formula & symmetry & system & theory & remark & result & experiment \\
\hline
Ga7InGd24O48 & Cm & - & r2SCAN & - & mass density 7.66 g/cm3; E_compound − E_competing phases 8 meV per atom; cohesive energy 6.52 eV per atom & - \\
Bi5Os2O12 & C2/m & - & r2SCAN+rVV10 & - & total magnetic moment per atom 0.0 Bohr magnetons per atom & - \\
Hf3O(0001) surface & R-3c & - & r2SCAN & - & work function Φ 4.3 eV & - \\
NbHf2C3 & P-3m1 & - & r2SCAN & - & modulus of elasticity in shear 209 GPa; Young's modulus of elasticity 497 GPa & - \\
Ti4Sr3BaO12 & P4/mmm & - & r2SCAN+rVV10 & - & volume per atom 12 Å³ per atom & - \\
chalcopyrite copper indium ditelluride & - & - & DD-r2SCANH with spin-orbit coupling & - & Eg^dir − Eg (DD-r2SCANH) 0.00 eV & - \\
InAg2BS4 & I-4 & - & HSE06 & - & calculated minimum direct band gap 2.43 eV; calculated band-gap energy (incl. SOC) 2.18 eV & - \\
L12 hafnium trialuminide & - & - & r2SCAN & - & modulus of elasticity in shear 71 GPa; Young's modulus of elasticity 177 GPa & - \\
Ti3Ni2Zn3 & P-62m & - & r2SCAN & - & modulus of elasticity in shear 57 GPa; Young's modulus of elasticity 150 GPa & - \\
Cs2GeTe4 & Pnma & - & r2SCAN & - & volume per atom 42 Å³ per atom & - \\
TaNb6In & Pm-3 & - & r2SCAN & - & mass density 9.58 g/cm3; E_compound − E_competing phases -17 meV per atom; cohesive energy 6.16 eV per atom; Fermi-level density of states 0.73 per eV per atom & - \\
GeAsSe & Pnna & - & r2SCAN+rVV10 & - & volume per atom 26 Å³ per atom & volume 24.94 Å³/atom (diffraction) \\
GeI2F2 & C2/c & - & an optimally tuned hybrid (PBE-based, with a spin-orbit correction) & - & excess of the minimum direct energy gap over Eg as predicted by the optimally tuned hybrid 0.00 eV & - \\
AgCd2AlTe4 & I-42m & - & r2SCAN+rVV10 & - & electron density-of-states effective mass 0.12 mₑ; hole density-of-states effective mass 1.00 mₑ; minimum energy separation to the next conduction band for states near the CBM 1.09 eV; effective electron mass mn* in the direction of lowest mass 0.13 mₑ; effective electron mass mn* in the direction of largest mass 0.13 mₑ; magnitude of the exchange splitting of the conduction band edge 0.00 eV & - \\
ZrSiPo & P4/nmm & - & r2SCAN & - & incompressibility 39 GPa & - \\
HgAu2Sr2 & P4/mbm & - & r2SCAN+rVV10 & - & total magnetic moment per atom 0.0 Bohr magnetons per atom & - \\
BeGeP2 & I-42d & (110) surface & RPBE & - & RPBE ΔE_ads(*H) -0.37 eV & - \\
Ba2Ge2Se5 & Pnma & - & r2SCANh & - & calculated VBM–CBM gap 2.2 eV & - \\
ordered Ta0.625Nb0.375(104) surface & P4/mmm & - & r2SCAN & - & work function Φ 4.7 eV & - \\
Zn16Mg7CaAs16 & C2/m & - & r2SCANh & - & total magnetic moment per atom 0.0 Bohr magnetons per atom & - \\
Sn16Cu47Rh & Cm & - & r2SCAN & - & mass density 9.20 g/cm3; E_compound − E_competing phases 37 meV per atom; cohesive energy 3.74 eV per atom; Fermi-level density of states 0.27 per eV per atom & - \\
scheelite-type BaWO4 & I41/a & - & r2SCAN & - & self-trapped electron level depth 2.50 eV; EST (electron) 1.01 eV; energy gain from electron self-localization on a metal or metalloid atom 1.01 eV & - \\
VPb2Ca5Br16 & Cm & - & HSEsol & the magnetic order is undecided & total magnetic moment per atom 0.1 Bohr magnetons per atom & - \\
Ir2Mn & Cmmm & - & r2SCAN & - & volume per atom 14 Å³ per atom & - \\